First-principles data

Crystal  Space group  Case  Functional  Remark  Result  experiment
Ni3PO7  R3m, no. 160  -  r²SCAN  not the ground state; doubtful  volume 10.5 Å³ per atom  -
SnS  P-6m2, no. 187  -  vdW-DF-cx  -  volume 24.4 Å³ per atom  SnS (Pnma): volume 24.54 Å³/atom (diffraction)
In3Ga3Al4P6As4  Cm  -  r²SCAN  -  density 4.169 g/cm³; mean distance to the nearest neighbour 2.418 Å; lattice constant a 32.82 Å; lattice constant b 4.011 Å; lattice constant c 6.958 Å; β of the conventional cell 93.91 °  -
Ir3P2  P-4m2  -  r²SCAN  -  volume 14.4 Å³ per atom  -
C24H18N6  P-1, no. 2  -  PET-OMAD-S+D3(BJ) (machine-learned potential)  -  lowest optical phonon at the zone centre (negative if imaginary) 33.65 cm⁻¹  -
MnLaSbO6  P312, no. 149  under biaxial strain of -2% in the (0001) plane  GGA-PBEsol  -  lattice constant a 5.020 Å; lattice constant c 5.297 Å; density 5.913 g/cm³; mean distance to the nearest neighbour 1.957 Å; shortest distance from Mn to its first shell of neighbours 1.888 Å; longest distance from Mn to its first shell of neighbours 1.888 Å  -
calcite-type GaBO3  R-3c  -  GGA-PBEsol  -  median energy of the optical transitions 10.88 eV  -
Ca2LuAgTe4  P2/m  -  GGA-PBEsol  without LO-TO splitting  highest zone-center phonon frequency 209 cm⁻¹  -
Ni3CoV4Si4  Pmm2, no. 25  -  r²SCAN  -  density of states within about 0.4 eV of the Fermi level 0.571 states/eV per atom  -
Ga2Sc2YN5  R3m, no. 160  -  PET-OMAD-S (machine-learned potential)  -  bulk modulus 194 GPa  -
ordered Zr0.5Ti2.5S4  Cmmm, no. 65  -  OFR2  -  density of states within about 0.4 eV of the Fermi level 0.704 states/eV per atom  -
Cu2CaS2  P-3m1, no. 164  -  LDA+U  -  hole mass (harmonic mean over directions) 0.395 m_e  -
MnCo4Ga3  Pmmm  +2.4% biaxial strain in the (100) plane, other dimensions held  PBEsol+DMFT  -  largest lasting moment of a d shell in the paramagnet 3.484 μB; largest instantaneous moment of a d shell 3.658 μB  -
Sn3Gd  P4/mmm, no. 123  uniaxially strained by -1% along [110]  CHGNet 0.3.0 (machine-learned potential)  -  volume 26.3 Å³ per atom  unstrained Sn3Gd (Pm-3m): volume 25.46 Å³/atom (diffraction)
Al2Co5Fe  I4/mmm, no. 139  -  GGA-PBEsol  -  formation energy -0.25 eV per atom  -
BSc3N4  Imm2, no. 44  -  HSE12s  -  theoretical band gap 2.82 eV  -